First-principles data

When YTlSSe (space group P-6m2) (-1.2% uniaxial strain along [0001]) is calculated with r2SCAN meta-GGA, the lowest optical phonon at the zone centre (negative if imaginary) is 34.55 cm⁻¹, the mean electronic relative permittivity is 6.921, the long-wavelength refractive index (mean over directions) is 2.631 and the birefringence (extraordinary less ordinary index) is 0.116.
We ran r2SCAN meta-GGA on HfTi3O8 (space group C222, no. 21) (remark: without LO-TO splitting) and found that its highest zone-center phonon frequency is 843 cm⁻¹.
We ran GGA-PBEsol on nickel trifluoride (space group R-3c, no. 167) (on the lattice of PdF3) and found that its net magnetic moment is 0.26 μB per atom.
When PbCd2ZnSe4 (space group Pm, no. 6) (-1.2% biaxial strain in the (001) plane) is calculated with SevenNet-0 (machine-learned potential), the volume is 29.9 Å³ per atom.
When ScAgZnAl (space group F-43m, no. 216) is calculated with r2SCAN meta-GGA, the density of states within about 0.2 eV of the Fermi level is 0.285 states/eV per atom, the mean Fermi velocity is 8.417 10⁵ m/s, the Drude plasma energy (mean over directions) is 5.657 eV and the resistivity times mean free path, ρλ (mean over directions) is 12.98 10⁻¹⁶ Ω m².
We ran GGA-PBEsol on Ge3Si2 (space group R-3m) (+3% biaxial strain in the (0001) plane) and found that its lowest optical phonon at the zone centre (negative if imaginary) is 50.95 cm⁻¹.
We ran DFT-LDA on NaCa2AgBr6 (space group R3) and found that its volume is 27.8 Å³ per atom.
We ran r2SCAN meta-GGA on MgHg3SeTe3 (space group Cm, no. 8) and found that its density is 6.733 g/cm³, its mean distance to the nearest neighbour is 2.745 Å, its lattice constant a is 16.87 Å, its lattice constant b is 4.576 Å, its lattice constant c is 7.855 Å and its β of the conventional cell is 117.7 °.
When wurtzite cadmium telluride (space group P63mc, no. 186) (-1% uniaxial strain along [0001]) is calculated with r2SCAN meta-GGA, the volume is 35.1 Å³ per atom. In experiments on unstrained CdTe (F-43m), the volume is 34.01 Å³/atom (diffraction).
When wurtzite ZnSe (space group P63mc) (-3% biaxial strain in the (10-10) plane) is calculated with PBEsol+D3(BJ), the calculated smallest direct gap is 1.457 eV. In the lab, unstrained ZnSe (wurtzite, P63mc) shows a band gap of 2.83 eV (300 K, direct).
We ran r2SCAN+SOC on MgCd2Hg2Se5 (space group R3m, no. 160) and found that its formation energy is -0.70 eV per atom.
When Pt2CoIn (space group P4/mmm, no. 123) is calculated with GGA-PBEsol, the density of states within about 0.2 eV of the Fermi level is 1.096 states/eV per atom, the mean Fermi velocity is 2.292 10⁵ m/s, the spin polarisation near the Fermi level is -75.50 %, the shear modulus (Hill average) is 75.02 GPa, the Young's modulus (Hill average) is 200.7 GPa and the elastic constant C11 is 259.2 GPa.
We ran mBEEF on LaAgAu3 (space group Imm2, no. 44) and found that its density of states within about 0.4 eV of the Fermi level is 0.391 states/eV per atom.
We ran HSE06 hybrid DFT on MgGaTlSe2Te2 (space group C2, no. 5) (+4.5% shear strain between [001] and [010]) and found that its lowest optical phonon at the zone centre (negative if imaginary) is 52.39 cm⁻¹.
When Ta3Ir (space group Pm-3n, no. 223) is calculated with r2SCAN-L, the volume is 17.2 Å³ per atom.
We ran GGA-PBEsol on AcBr2I (space group Cmcm, no. 63) (+1% uniaxial strain along [010]) and found that its lowest optical phonon at the zone centre (negative if imaginary) is 40.68 cm⁻¹, its mean electronic relative permittivity is 4.904 and its long-wavelength refractive index (mean over directions) is 2.214.